Computed values

ZrCaN$_2$ (No. 166) (at 8 GPa) was studied in DFT-LDA, where its calculated band gap equals 0.3 eV. Within HSE06 hybrid DFT, RbGeP (No. 160) is found to have a calculated smallest direct gap of 1.377 eV. RhSrGe$_3$ (No. 107) was studied in HSE06 hybrid DFT, where its volume equals 20 Å³ per atom. Within HSE06 hybrid DFT, Zn$_3$As$_2$O$_8$ (No. 2) is found to have a volume of 12 Å³ per atom. In the lab, Zn3As2O8 (P21/c) shows a volume of 11.87 Å³/atom (diffraction). Within LAK, SnSe (P3m1) (remark: doubtful: it includes the strain energy of another functional's geometry) is found to have a formation energy of -0.3 eV per atom. When SnSe (Pnma) is measured, the formation enthalpy is -88.7 kJ/mol (298.15 K). niobium monoboride (No. 62) was studied in LAK, where its calculated band gap equals 0.0 eV. As measured, NbB (B_f, Cmcm) has a band gap of 0 eV (a metal, no gap). BeO2 (Pa-3) (+1% biaxial strain in the (001) plane) was studied in r2SCAN meta-GGA, where its static dielectric constant equals 17. Within r2SCAN meta-GGA, AuRu$_2$Ti$_3$ (No. 123) is found to have a density of 9.805 g/cm³, a mean distance to the nearest neighbour of 2.678 Å, a lattice constant a of 3.052 Å, a lattice constant c of 9.865 Å and a mean distance from the Au site to its 8 nearest neighbours of 2.850 Å. Nb4Cr (I4/m) was studied in r2SCAN meta-GGA, where its elastic constant C33 equals 255.2 GPa, its elastic constant C44 equals 2.02 GPa, its Poisson's ratio (Hill average) equals 0.464, its longitudinal speed of sound in a polycrystal equals 4.897 km/s, its transverse speed of sound in a polycrystal equals 1.274 km/s and its elastic Debye temperature equals 169.3 K. Bi$_2$SrS$_6$ (No. 162) (uniaxial strain ∥ [1$\bar{1}$00]: +2%, transverse dimensions constant) was studied in SevenNet-l3i5 (machine-learned potential) (remark: without LO-TO splitting), where its highest zone-center phonon frequency equals 255 cm⁻¹. Within HSE06 hybrid DFT, Ge3Sn3C2 (Pmm2) is found to have a density of states within about 0.2 eV of the Fermi level of 0.166 states/eV per atom. Within GGA-PBEsol, VWSi$_2$ (No. 187) is found to have a volume of 14 Å³ per atom. BiFeTe (No. 14) was studied in r2SCAN meta-GGA, where its hole mass (harmonic mean over directions) equals 0.514 m_e. Na$_4$SiCN$_4$ (No. 12) was studied in HLE17, where its calculated smallest direct gap equals 1.975 eV. Within WC, Al$_3$NiCoRu (No. 99) (under biaxial strain of -2% in the (110) plane) is found to have a density of states within about 0.2 eV of the Fermi level of 0.386 states/eV per atom. zinc hexafluorotitanate (No. 225) was studied in MS2, where its calculated band gap equals 4.7 eV. YRbS$_2$ (No. 194) was studied in PET-OMat-S (machine-learned potential) (remark: without LO-TO splitting), where its highest zone-center phonon frequency equals 300 cm⁻¹. A15 vanadium-gallium (under biaxial strain of -3% in the (001) plane) was studied in DFT-LDA, where its calculated band gap equals 0.0 eV. Experiment gives unstrained V3Ga (β, Cr3Si type, Pm-3n) a band gap of 0 eV (a metal, no gap). Within SevenNet-l3i5 (machine-learned potential), GaCaH$_5$ (No. 4) (ε$_{biax}$ = +3% in the (001) plane, all other strains zero) (remark: doubtful: it relaxed to a cell whose proportions differ from the given one's by over 8%) is found to have a lowest optical phonon at the zone centre (negative if imaginary) of 42.55 cm⁻¹. Hg$_3$MgSe$_4$ (No. 121) was studied in r2SCAN meta-GGA, where its density equals 6.817 g/cm³, its mean distance to the nearest neighbour equals 2.615 Å, its lattice constant a equals 6.122 Å, its lattice constant c equals 12.24 Å and its mean distance from the Mg site to its 4 nearest neighbours equals 2.579 Å. Within rVV10, TaTi$_2$S$_5$Se (No. 156) (at 1.5 GPa) is found to have a density of states within about 0.2 eV of the Fermi level of 0.357 states/eV per atom. BeCdGeS₃O (P1) ((010) biaxial strain, ε_∥ = +2%, ε_⊥ = 0) was studied in DD-RSH-CAM, where its calculated smallest direct gap equals 3.543 eV. Within SCAN, BaFBr (No. 187) (with the lattice vectors of BaFI) is found to have a calculated band gap of 5.0 eV. Experiment gives unstrained BaFBr (P4/nmm) a band gap of 8.3 eV (excitation spectrum threshold). Within DFT-LDA, InIrLi$_2$ (No. 216) is found to have a volume of 15 Å³ per atom. In experiments on InIrLi2 (Fm-3m), the volume is 17.01 Å³/atom (diffraction). Within r²SCAN+D3(BJ)-ATM, IGZO (No. 160) (at 2.5 GPa) is found to have a volume of 11 Å³ per atom. Be$_7$MgS$_5$Se$_3$ (No. 156) was studied in GGA-PBEsol, where its calculated smallest direct gap equals 3.238 eV. Within GGA-PBEsol, ZnPtAgTa (No. 119) is found to have an elastic constant C13 of 193.7 GPa, an elastic constant C33 of 226.4 GPa, an elastic constant C44 of 87.94 GPa, a Poisson's ratio (Hill average) of 0.403, a longitudinal speed of sound in a polycrystal of 4.141 km/s and a transverse speed of sound in a polycrystal of 1.669 km/s. W5Mo4 (I4/mmm) (at 2.5 GPa) was studied in r2SCAN meta-GGA, where its density of states within about 0.2 eV of the Fermi level equals 0.453 states/eV per atom. Within GGA-PBEsol, copper thiophosphate (No. 215) (remark: without LO-TO splitting) is found to have a highest zone-center phonon frequency of 427 cm⁻¹. In experiments on Cu3PS4 (Pmn21), the highest zone-centre phonon is 539 cm⁻¹ (298 K, A' mode, IR and Raman). CaBaOSe (No. 186) was studied in r2SCAN meta-GGA, where its formation energy equals -2.5 eV per atom. LiTaSe2 (P-6m2) was studied in DFT-LDA, where its formation energy equals -1.0 eV per atom. Within GGA-PBEsol, Ti2NiB2 (P4/mbm) is found to have a lowest optical phonon at the zone centre (negative if imaginary) of 189.3 cm⁻¹, a resistivity from phonons at 300 K (in the basal plane) of 56.34 μΩ cm, a resistivity from phonons at 300 K (along c) of 32.55 μΩ cm, an electron-phonon coupling constant λ of 0.342 and an electrons' mean free path at 300 K of 3.850 nm.